Simulation summary

* Al1 Li1 O8 S2 (C2/m): r2SCAN net magnetic moment μ 0.0 μ_B/atom
* TaVMn2 (Fm-3m): r2SCAN D_calc 10.98 g/cm³, energy relative to the most stable decomposition products 91 meV atom⁻¹, E_coh 4.86 eV atom⁻¹, density of states at the Fermi level 0.27 per eV per atom
* Gd2CoGe2 (C2/m): r2SCAN net magnetic moment μ 2.7 μ_B/atom
* elpasolite Cs2KCeF6: r2SCAN highest magnetic moment on any atom 0.93 μB, magnetisation μ0M 0.05 T, energetic preference for ferromagnetism over the lowest-lying alternative ordering 0.0 meV per magnetic atom
* Bi1 Sb1 Se2 Te1 (R3m): r2SCAN+D4 atomic volume 30 A^3/atom
* SnPO3 (P-3): r2SCAN+rVV10 atomic volume 17 A^3/atom
* Cu2CdTiTe4 (P-42m): r2SCAN+rVV10 D_calc 5.81 g/cm³, energy relative to the most stable decomposition products 22 meV atom⁻¹, E_coh 3.54 eV atom⁻¹
* Cu1 Fe1 O5 P1 (C2/c): r2SCAN+rVV10 formation energy per atom -1.8 eV atom⁻¹
* As1 Hg3 I1 Se1 (P3): HSE06 calculated smallest direct gap 2.40 eV
* LiNbO3-type MgGeO3: HSE06 calculated smallest direct gap 4.71 eV [observed: MgGeO3 (Pbca): optical gap 5.68 eV (polycrystal, 295 K, diffuse reflectance)]
* Rb2LiVO4 (I-4): r2SCAN atomic volume 16 A^3/atom [observed: Rb2LiVO4 (Cmc21): volume 17.05 Å³/atom (diffraction)]
* Ag1 Cs2 S4 Ta1 (C2): r2SCAN+rVV10 atomic volume 32 A^3/atom [observed: Ag1 Cs2 S4 Ta1 (Fddd): volume 32.40 Å³/atom (diffraction)]
* KHg2-type SrAl2: r2SCAN rigidity modulus 37 GPa, elastic modulus 88 GPa
* Au1 Cu1 Te2 (Pmm2): r2SCAN D_calc 8.53 g/cm³, energy relative to the most stable decomposition products 104 meV atom⁻¹, E_coh 2.95 eV atom⁻¹, density of states at the Fermi level 0.36 per eV per atom
* Os2 Pa1 Si2 (I4/mmm): PBEsol D_calc 13.56 g/cm³, density of states at the Fermi level 0.63 per eV per atom
* C1 Si1 (R3m): PBE D_calc 3.13 g/cm³, energy relative to the most stable decomposition products 72 meV atom⁻¹, E_coh 6.34 eV atom⁻¹ [observed: C1 Si1 (6H, P63mc): density 3210 kg/m³, or 3.21 g/cm³ (300 K); C1 Si1 (phase not stated): cohesive energy 283 kcal/mol (heat of vaporization)]
* Al1 O6 Si2 Tl1 (I4/mcm): r2SCAN+rVV10 D_calc 3.92 g/cm³, energy relative to the most stable decomposition products 391 meV atom⁻¹, E_coh 5.73 eV atom⁻¹
* O5 Pb1 Si1 Zr1 (C2/c): r2SCAN+rVV10 net magnetic moment μ 0.0 μ_B/atom
* Fe1 Ga1 Mn1 Se4 (I-4): r2SCAN+rVV10 highest magnetic moment on any atom 4.08 μB, magnetisation μ0M 0.00 T, energetic preference for ferromagnetism over the lowest-lying alternative ordering -249 meV per magnetic atom
* Ca2Co2GaSi3 (Amm2): r2SCAN D_calc 4.27 g/cm³, energy relative to the most stable decomposition products 152 meV atom⁻¹, E_coh 4.21 eV atom⁻¹, density of states at the Fermi level 0.57 per eV per atom
* SrMgSbH (P3m1): HSE06 atomic volume 23 A^3/atom
* Cu1 Ni1 Pd2 Te2 (P-4m2): r2SCAN formation energy per atom -0.1 eV atom⁻¹
* ordered CsSn0.5Ge0.5F3 (Pm): rev-vdW-DF2 atomic volume 23 A^3/atom
* As1 N1 O1 Th2 (Cmmm): HSE06 net magnetic moment μ 0.0 μ_B/atom